Simulation summary

Q: What does PBEsol give for ZnHg₂N₂ [No. 139]?
A: The atomic volume is 15.3 A^3/atom.

Q: What does PBE give for CdCuPb₂O₄ [No. 123]?
A: The atomic volume is 17.2 A^3/atom.

Q: What does PBE give for CuAu-I Al₀.₅In₀.₅As (-0.8% uniaxial strain along [110])?
A: The atomic volume is 26.4 A^3/atom.

Q: What does PBE give for Zn₅CdO₆ [No. 156] (-0.5% biaxial strain in the (0001) plane)?
A: The atomic volume is 13.0 A^3/atom.

Q: What does PET-OMAD-S+D3(BJ) (machine-learned potential) give for CrO₃ [No. 40] (-1.5% uniaxial strain along [001])?
A: The atomic volume is 13.7 A^3/atom.
Experimentally, unstrained CrO3 (Ama2) has a volume of 14.71 Å³/atom (diffraction).

Q: What does PET-MAD-S 1.6 (machine-learned potential) give for CuAgSc₂ [No. 99]?
A: The atomic volume is 19.0 A^3/atom.

Task: estimate the PBEsol result for Si₂CGe [No. 8] (-2% biaxial strain in the (010) plane).
Answer: atomic volume 14.8 A^3/atom

Task: estimate the PBE result for Zr₂MoCN₂ [No. 156] (at 6 GPa).
Answer: atomic volume 11.4 A^3/atom

Task: estimate the PBE+U result for VAg₃Mg₂O₆ [No. 70].
Answer: atomic volume 11.7 A^3/atom

Q: What does r2SCAN give for HfSiO4 [P2] (-1.5% uniaxial strain along [010])?
A: The atomic volume is 18.4 A^3/atom.
Experiment gives unstrained HfSiO4 (I41/amd) a volume of 10.73 Å³/atom (diffraction).

Task: estimate the MACE-MPA-0 (machine-learned potential) result for Ru₃TiO₈ [No. 12] (-2% uniaxial strain along [001]).
Answer: atomic volume 10.9 A^3/atom

Task: estimate the r2SCAN result for SnGe2SiO8 [Imm2] (at 8 GPa).
Answer: atomic volume 9.4 A^3/atom

Task: estimate the PBEsol result for Ruddlesden-Popper ZrSr₂O₄.
Answer: atomic volume 15.2 A^3/atom

Q: What does PET-OMat-S (machine-learned potential) give for Sn₅SiGe₆ [No. 157] (+2% biaxial strain in the (0001) plane)?
A: The atomic volume is 29.4 A^3/atom.

Task: estimate the PBE result for ordered ZnS₀.₈₇₅Se₀.₁₂₅ [No. 6].
Answer: atomic volume 20.6 A^3/atom

Q: What does PBEsol give for rock-salt GaAs [Fm-3m]?
A: The atomic volume is 19.1 A^3/atom.
When GaAs (F-43m) is measured, the volume is 22.59 Å³/atom (diffraction).

Q: What does PET-OMat-S (machine-learned potential) give for ordered Sn₀.₅Ge₀.₅S [No. 123]?
A: The atomic volume is 22.7 A^3/atom.

Task: estimate the SevenNet-0+D3(BJ) (machine-learned potential) result for stannite-type HgCu₂GeS₄.
Answer: atomic volume 19.7 A^3/atom
Experimentally, HgCu2GeS4 (I-42m) has a volume of 19.84 Å³/atom (diffraction).

Task: estimate the PBEsol result for HfTi₂BaO₆ [No. 123].
Answer: atomic volume 11.7 A^3/atom

Task: estimate the optB88-vdW result for HfMoPb2S4 [P-6m2].
Answer: atomic volume 23.1 A^3/atom

Q: What does PBEsol give for Sn₂RbCsCl₆ [No. 123] (at 3 GPa)?
A: The atomic volume is 30.2 A^3/atom.

Task: estimate the SevenNet-l3i5 (machine-learned potential) result for ordered GaSb₀.₇₅As₀.₂₅ [No. 215] (-2% uniaxial strain along [001]).
Answer: atomic volume 27.8 A^3/atom

Task: estimate the PBE result for SnTe [P-6m2].
Answer: atomic volume 32.9 A^3/atom
When SnTe (Fm-3m) is measured, the volume is 31.11 Å³/atom (diffraction).

Q: What does rev-vdW-DF2 give for Al₂GaBN₄ [No. 25]?
A: The atomic volume is 13.5 A^3/atom.

Q: What does SevenNet-l3i5 (machine-learned potential) give for CaB₂PtO₆ [No. 148] (+1% biaxial strain in the (10-10) plane)?
A: The atomic volume is 11.2 A^3/atom.

Task: estimate the r2SCAN result for Pb3SiS [P3m1] (at 2 GPa).
Answer: atomic volume 27.8 A^3/atom

Task: estimate the PBE result for LaBiSc2O6 [P3m1].
Answer: atomic volume 14.0 A^3/atom

Task: estimate the PBE+U result for VCaGe₂O₇ [No. 40].
Answer: atomic volume 14.0 A^3/atom

Task: estimate the PET-OMat-S (machine-learned potential) result for ordered Sn₀.₅Ge₀.₅ [No. 187] (+2% biaxial strain in the (11-20) plane).
Answer: atomic volume 31.0 A^3/atom

Q: What does PBEsol give for WSb₂ [No. 58]?
A: The atomic volume is 22.6 A^3/atom.

Task: estimate the PBE+D3(BJ) result for 1T-TaS2 [P-3m1] (+1% uniaxial strain along [1-100]).
Answer: atomic volume 18.6 A^3/atom
In the lab, unstrained TaS2 (Fmm2) shows a volume of 35.06 Å³/atom (diffraction).

Q: What does PBE+D3(BJ) give for Ga2SeS [R3m]?
A: The atomic volume is 23.2 A^3/atom.